Calculated properties

| Crystal | Space group | System | Method | Volume [Å³/atom] | expt. |
|---|---|---|---|---|---|
| AlCuF₈K₄ | C2/m | (001) in-plane biaxial strain of -1% | GGA-PBEsol | 15 | - |
| CdMgSe₂Te₂Zn₂ | Cmm2 | - | GGA-PBE | 29 | - |
| Cs₂HfS₃ | P2₁/m | -1.5% axial strain in the [001] direction | SevenNet-l3i5 (machine-learned potential) | 30 | - |
| Nb₂W | P3̄m1 | - | PET-OMat-S (machine-learned potential) | 17 | - |
| Ag₃Li | P6₃/mmc | (0001) in-plane biaxial strain of +2% | PBE+D3(BJ)-ATM | 17 | - |
| cubic SrTiO3 | Pm-3m | +1% uniaxial strain along [111] | LDA | 12 | unstrained SrTiO3 (Pm-3m): volume = 11.91 Å³/atom (diffraction) |
| FPW | P6̄m2 | 1 GPa | r2SCAN+rVV10 | 14 | - |
| LaLu₂O₆Y | Pm | - | PET-OMAD-S (machine-learned potential) | 14 | - |
| Al₂As₄InLu | P4/mmm | - | r²SCAN | 21 | - |
| Ag₂AlLi | Fm3̄m | - | r²SCAN | 16 | volume = 15.74 Å³/atom (diffraction) |
| tantalum arsenide | I4₁md | (001) in-plane biaxial strain of -0.75% | LDA | 17 | - |
| manganese mononitride | I4/mmm | - | PET-OMat-S (machine-learned potential) | 8 | - |
| MoNbTa | P3m1 | - | GGA-PBE | 17 | - |
| Ge₂Sc₂Te₅ | P3̄m1 | +0.75% axial strain in the [0001] direction | rev-vdW-DF2 | 29 | - |
| Ca₃N₃V | Cmcm | - | GGA-PBE | 16 | volume = 16.02 Å³/atom (diffraction) |
| HfO₆Si₂ | C222 | - | SevenNet-l3i5 (machine-learned potential) | 17 | - |